PBEsol run on HP-Bi2O3 (P31c), +1.6% biaxial strain in the (0001) plane finished: static dielectric constant ε0 = 44.0 [observed: unstrained Bi2O3 (P21/c): static permittivity = 40]
SCAN run on HfZrMoGa intermetallic (P4mm) finished: density of electronic states g(E) within roughly 0.2 eV on either side of the Fermi level = 0.579 states/eV per atom, average Fermi velocity = 4.212 10⁵ m/s
PBEsol run on Ga7P4N3 (R3m) finished: single-crystal elastic constant C44 = 51.99 GPa, ν (Hill average) = 0.279, empirically estimated Vickers hardness = 8.270 GPa, polycrystalline P-wave velocity = 6.108 km/s, polycrystalline shear wave velocity = 3.384 km/s, Debye characteristic temperature from elastic data = 443.4 K
LDA run on ZrCu2Ga (Fm-3m) finished: heat of formation = -0.34 eV/atom
r²SCAN run on Zr3AgZn2 intermetallic (P4/mmm), (001)-plane biaxial strain: +1.6%, cell clamped out of plane finished: density of electronic states g(E) within roughly 0.2 eV on either side of the Fermi level = 0.646 states/eV per atom, ΔE vs. the undeformed cell = 6.868 meV/atom, ⟨σ∥⟩ (tension positive) = 3.471 GPa
r²SCAN run on SrNiAgZn intermetallic (R3m) finished: density of electronic states g(E) within roughly 0.2 eV on either side of the Fermi level = 0.460 states/eV per atom, average Fermi velocity = 5.545 10⁵ m/s
MACE-MPA-0 (machine-learned potential) run on VAu4 intermetallic (I4/mmm), -1.5% equibiaxial strain in (001) (remark: without LO-TO splitting) finished: highest-frequency Γ mode without LO–TO splitting = 214 1/cm
PET-OMAD-S (machine-learned potential) run on HfZrAg2Cu2Al2 (P-4m2) finished: lowest optical-branch frequency at the BZ center (negative for an imaginary mode) = 27.62 1/cm
N12 run on KRb2Cu3AsP (R3m) finished: CBM effective mass = 0.47 m0
r²SCAN run on Sn2STe3 (P-3m1) finished: density of electronic states g(E) within roughly 0.4 eV on either side of the Fermi level = 0.498 states/eV per atom
PBEsol run on magnesium scandium hafnium nitride (MgSc2HfN4) (P2/m), ε = +3% along [100], all other strain components zero finished: lowest optical-branch frequency at the BZ center (negative for an imaginary mode) = 110.0 1/cm
SevenNet-0 (machine-learned potential) run on NaZnAsO4 (I-4) finished: lowest optical-branch frequency at the BZ center (negative for an imaginary mode) = 125.7 1/cm
PBEsol run on yttrium tantalum nitride (YTaN2) (R-3m) finished: lowest optical-branch frequency at the BZ center (negative for an imaginary mode) = 128.8 1/cm, phonon-limited basal-plane resistivity at 300 K = 32.22 μΩ cm, e-ph resistivity at 300 K (I ∥ c) = 43.40 μΩ cm, total EPC strength λ = 0.964, electron mean free path (EMFP) at 300 K = 2.989 nm
optB88-vdW run on Pb3SnSeTe3 (P4/mmm), +3% biaxial strain in the (001) plane finished: ΔE vs. the undeformed cell = 20.05 meV/atom, ⟨σ∥⟩ (tension positive) = 2.843 GPa
r²SCAN run on alpha-cristobalite GeO2 (P41212), +3% biaxial strain in the (110) plane finished: lattice strain Δd/d0 of the (110) planes = -1.555 %
HSE12s run on SrRh2Sb2 (P3221) finished: density of electronic states g(E) within roughly 0.4 eV on either side of the Fermi level = 0.225 states/eV per atom
r²SCAN run on AuPd intermetallic (Pmmn), fixed AuCu cell finished: density of electronic states g(E) within roughly 0.2 eV on either side of the Fermi level = 0.709 states/eV per atom, average Fermi velocity = 4.271 10⁵ m/s
HSE06 run on Mg3BN3 (P63/m), at 6 GPa finished: calculated band gap = 3.45 eV
r²SCAN run on cadmium magnesium oxide (Cd2Mg5O7) (R3m) finished: harmonic mean of the directional hole effective masses = 1.305 m0, shear modulus (VRH average) = 36.34 GPa, isotropic Young's modulus in the Voigt–Reuss–Hill (VRH) scheme = 98.73 GPa, single-crystal elastic constant C11 = 175.1 GPa, single-crystal elastic constant C12 = 82.53 GPa
PBEsol run on molybdenum aluminum carbide (Mo2Al2C) (P63/mmc) (remark: without LO-TO splitting) finished: highest-frequency Γ mode without LO–TO splitting = 667 1/cm
r²SCAN run on Sr2MnO2Cl2 (I4/mmm) finished: density = 4.238 g/cm^3, avg. NN distance rNN = 2.433 Å, a = 4.153 Å, lattice constant c = 15.13 Å, avg. NN distance at the Mn site (4 neighbors) = 2.076 Å [observed: a = 4.097, c = 14.994 Å (295 K, synchrotron powder XRD)]
r²SCAN run on TlPbTeBr (R3m) finished: lowest optical-branch frequency at the BZ center (negative for an imaginary mode) = 37.51 1/cm, directionally averaged lattice thermal conductivity κL at 300 K = 0.401 W m⁻¹ K⁻¹, κph(300 K) perpendicular to the c axis = 0.424 W m⁻¹ K⁻¹, c-axis phonon thermal conductivity κph at T = 300 K = 0.354 W m⁻¹ K⁻¹, mean κ_lat of the monoisotopic crystal at T = 300 K = 0.401 W m⁻¹ K⁻¹
PET-MAD-S 1.6 (machine-learned potential) run on BaSbH (R3m) finished: lowest optical-branch frequency at the BZ center (negative for an imaginary mode) = 92.59 1/cm
PBEsol run on Pb3S2BrCl (Cm) finished: heat of formation = -0.78 eV/atom